| Compound | Space group | System | Functional | Remark | Result | measured |
|---|---|---|---|---|---|---|
| Cu3 Ni3 Pt1 | R3m | - | EAM (force field) | - | lowest optical phonon at the zone centre (negative if imaginary) 42.79 cm⁻¹ | - |
| As2 Ba2 Cu1 Li1 | P$\bar{6}$m2 | - | r2SCAN | - | volume 26.0 Å³/atom | - |
| Hg1 Ni1 Pt4 | P4/mmm | - | r2SCAN | - | magnetic moment 0.30 μB/atom | - |
| Ag1 Al5 Ti4 | P4/mmm | - | MACE-MPA-0 (machine-learned potential) | - | bulk modulus 119 GPa | - |
| F2 I4 Na2 Pb1 | I4/mmm | - | r2SCAN | - | computed band gap 0.36 eV | - |
| Co1 Ni16 Ru1 | C2/m | - | r2SCAN | - | magnetic moment 0.83 μB/atom | - |
| montroydite (HgO) | - | uniaxial [010] strain of -2.4%, laterally clamped | rev-vdW-DF2 | doubtful | hole mass (harmonic mean over directions) 1.266 m_e | - |
| C5 W3 Zr3 | Cm | (001) plane strained biaxially by +2% | LAK | - | computed band gap 0.00 eV | - |
| Ca2 Ga1 Pt2 Sn3 | Cm | - | PBEsol | - | density of states within about 0.2 eV of the Fermi level 0.324 states/eV per atom | - |
| h-WO$_{3}$ | P6/mmm | sheared by +2.25% between the [1$\bar{1}$00] and [0001] axes | DD-PBE0 | - | computed band gap 1.49 eV | WO3 (hexagonal, P6/mmm): band gap 2.74 eV (nanostructure, UV-vis diffuse reflectance) |
| Hf2 Ni3 Si4 | P$\bar{3}$m1 | - | M06-SX | - | density of states within about 0.2 eV of the Fermi level 0.226 states/eV per atom | - |
| Al2 B1 Cu4 In1 S8 | C2 | (001) plane strained biaxially by -1% | PBEsol | - | electron effective mass 0.22 m_e | - |